Calculated properties

rhombohedral Re3SnS4Te4 [R3m, #160] by r²SCAN => volume 25.0 Å³ per atom
Mn2GeSe4 [I-42m] by PET-OMat-S (machine-learned potential) (remark: doubtful: it relaxed to a cell whose proportions differ from the given one's by over 8%) => volume 27.4 Å³ per atom [expt.: Mn2GeSe4 (Pnma): volume = 23.35 Å³/atom (diffraction)]
full-Heusler FeCo2Ga, biaxially strained by +1.6% in the (001) plane by mBEEF => volume 11.5 Å³ per atom [expt.: unstrained FeCo2Ga (Fm-3m): volume = 11.80 Å³/atom (diffraction)]
MgHgTe2 [Pmn21] by GGA-PBEsol => volume 33.9 Å³ per atom
monoclinic C2H6Hg2O6Te2 [C2/c, #15], 6 GPa by rVV10 => volume 10.6 Å³ per atom
hexagonal La5ZnPb3 [P63/mcm, #193], biaxially strained by -0.8% in the (0001) plane by PET-OMAD-S (machine-learned potential) => volume 30.4 Å³ per atom
tetragonal Ta2MoPd9 [P4/mmm, #123], biaxially strained by +2.4% in the (001) plane by EAM (force field) => volume 15.6 Å³ per atom
triclinic C4H20B4Cl2N2O6 [P-1, #2], 2 GPa by PET-OMat-S+D3(BJ) (machine-learned potential) => volume 8.4 Å³ per atom
tetragonal ordered AgAl0.5Ga0.5S2 [I-4, #82] by r²SCAN => volume 21.3 Å³ per atom
monoclinic Ag2HfSe3 [C2/m, #12], 1 GPa by PET-OMat-S (machine-learned potential) => volume 23.8 Å³ per atom
trigonal NaBa3Ta2O9 [P-3m1, #164] by CHGNet 0.3.0 (machine-learned potential) => volume 15.2 Å³ per atom
trigonal ordered Sb2S1.5SeTe0.5 [P3m1, #156], uniaxial strain ∥ [1-100]: +0.75% by MACE-MPA-0+D3(BJ) (machine-learned potential) => volume 26.5 Å³ per atom
trigonal Ni4Cu5Sn3 [P3m1, #156], biaxially strained by +1% in the (11-20) plane by HSE => volume 13.6 Å³ per atom
monoclinic ordered Cu2Zn0.5Hg0.5GeSSe3 [Cm, #8], biaxially strained by +3% in the (001) plane by SevenNet-l3i5+D3(BJ) (machine-learned potential) => volume 22.0 Å³ per atom
Sc5Sb4S [Immm] by GGA-PBEsol => volume 23.0 Å³ per atom
hexagonal RbLuTe2 [P63/mmc, #194] by DFT-LDA => volume 33.5 Å³ per atom
orthorhombic Li2SiO3 [Cmc21, #36], uniaxial strain ∥ [010]: +3.6% by DFT-LDA => volume 9.8 Å³ per atom [expt.: unstrained Li2SiO3 (Cmc21): volume = 9.84 Å³/atom (diffraction)]
tetragonal ZrNi4S4 [I-42m, #121] by r²SCAN => volume 16.6 Å³ per atom
NiAg2CuIn2 [P3m1] by r²SCAN => volume 16.5 Å³ per atom
B2 FeRh [Pm-3m] by DFT-LDA => volume 12.6 Å³ per atom [expt.: volume = 13.41 Å³/atom (diffraction)]
monoclinic NbP2 [C2/m, #12], biaxially strained by +2% in the (001) plane by r2SCAN+D3(BJ)-ATM => volume 16.3 Å³ per atom
tetragonal ordered Ta0.5Nb0.5Mo4 [P4/m, #83] by GGA-PBEsol => volume 15.7 Å³ per atom
hexagonal ZrTaGa4 [P6/mmm, #191] by GGA-PBEsol => volume 16.4 Å³ per atom
alpha-SnS [Pnma, #62], biaxially strained by -0.8% in the (001) plane by r²SCAN => volume 25.5 Å³ per atom [expt.: unstrained SnS (Pnma): volume = 24.54 Å³/atom (diffraction)]
monoclinic Rb2SrZn2S4 [C2/m, #12] by vdW-DF2 => volume 28.6 Å³ per atom
W2Re2S5Te3 [P3m1] by r2SCAN+D3(BJ) => volume 20.0 Å³ per atom
Mg3Cu2Cd2P4 [P-3m1] by PET-OMat-S (machine-learned potential) => volume 17.8 Å³ per atom
PtSi2O4 [P21/c], -1% uniaxial strain along [100] by r2SCAN+rVV10 => volume 10.5 Å³ per atom
monoclinic TaNbO5 [Pm, #6], 5 GPa by GGA-PBEsol => volume 13.4 Å³ per atom
tetragonal Fe2Ru9Cu [P4/mmm, #123], biaxially strained by +1.5% in the (001) plane by r²SCAN (remark: doubtful) => volume 13.5 Å³ per atom
tetragonal NiBiNO [P4/nmm, #129], 12 GPa by GGA-PBEsol => volume 12.0 Å³ per atom
rhombohedral WAl5 [R32, #155], biaxially strained by +2% in the (10-10) plane by GGA-PBEsol => volume 15.6 Å³ per atom